First-principles data

Compound & Symmetry & System & Theory & Remark & Result & experimental value \\
\hline
ordered InTe$_{0.5}$Se$_{0.5}$ & R3m & ultrathin sheet, 1L nanosheet & PBE+D4 & - & calculated minimum vertical band gap 1.166 eV & - \\
zinc-blende magnesium selenide & F$\bar{4}$3m & (110) slab, 10.5-Å-thick slab & HSE06@PBE & - & calculated energy gap 3.7 eV & bulk MgSe (zincblende, F-43m): band gap 4.0 eV \\
ordered Hf$_{0.25}$Ti$_{0.25}$Zr$_{0.5}$O$_{2}$ & C222 & neutral missing oxygen atom (next to 1 Hf, 1 Ti and 1 Zr), 36-atom cell, chemical potentials of the pure elements & SevenNet-l3i5 (machine-learned potential) & - & defect formation enthalpy ΔH$_{f}$ 5.6 eV & - \\
LiBGeO$_{4}$ & I$\bar{4}$ & (100) slab, 6.8-Å-thick slab & GGA-PBE & - & electron affinity (EA) 3.4 eV & - \\
Zr$_{2}$CN & P$\bar{6}$m2 & - & GGA-PBEsol & - & lattice constant a 3.214 Å; unit-cell edge length c 10.98 Å & - \\
Cs$_{2}$ZrPAs & Immm & - & PET-OMat-S (machine-learned potential) & doubtful: it relaxed to a cell whose proportions differ from the given one's by over 8% & formation enthalpy -0.3 eV/atom & - \\
AgCuAl$_{2}$ & P$\bar{6}$m2 & indium substitutional on silver, 25% In doping & GGA-PBEsol & - & lattice constant a 2.891 Å; unit-cell edge length c 8.514 Å; average distance from the dopant site to its 12 nearest neighbors 2.909 Å; atomic volume change ΔΩ/Ω$_{0}$ 4.482 % & - \\
NaFeAs & P4/nmm & (100) surface, 5.9 Å film & r²SCAN & doubtful & vacuum work function 3.1 eV & NaFeAs (P4/nmm): work function 2.45 eV (on the (001) face, by laser photoemission, on a cleaved crystal) \\
ordered Ge$_{0.75}$Si$_{0.25}$ & P$\bar{4}$m2 & (100) slab, 5.9 Å film with H-terminated surfaces & HSE03 & - & electron affinity (EA) 3.0 eV & - \\
ScMnNi$_{2}$P$_{2}$ & Pmc2$_{1}$ & - & r²SCAN & doubtful: it includes the strain energy of another functional's geometry & formation enthalpy -0.9 eV/atom & - \\
ordered Hg$_{0.25}$Zn$_{0.75}$S & P3m1 & gold substitutional on zinc (site 5 of 6), 16.7% Au doping & r²SCAN & - & lattice constant a 3.898 Å; atomic volume change ΔΩ/Ω$_{0}$ 1.528 % & - \\
zinc-blende GaAs & F-43m & (110) surface, 10.0 Å film & GGA-PBEsol & - & mean nearest-neighbour distance 2.450 Å; slab thickness between the outermost nuclei 8.520 Å; shortest interatomic distance 2.432 Å & - \\
Si$_{3}$H & - & ultrathin sheet, F substituted for the outermost H atoms & GGA-PBE & - & E$_{vac}$ − E$_{VBM}$ 6.6 eV & - \\
ordered Cd$_{0.75}$Zn$_{0.25}$S$_{0.25}$Se$_{0.75}$ & R3m & - & vdW-DF-cx & - & calculated maximum bandgap in the neighbourhood of the Fermi energy 0.745 eV; calculated gap between the highest occupied and lowest unoccupied levels 0.745 eV & - \\
willemite-II Si3N4 & I-43d & neutral N vacancy, 28-atom cell & r²SCAN & - & average outward relaxation of the first-neighbor shell around the defect -0.049 Å; maximum displacement of a host atom from its unrelaxed position 0.071 Å & - \\
ordered In$_{0.25}$Ga$_{0.75}$S & Pm & - & GGA-PBEsol & - & B$_{0}$ 33 GPa & - \\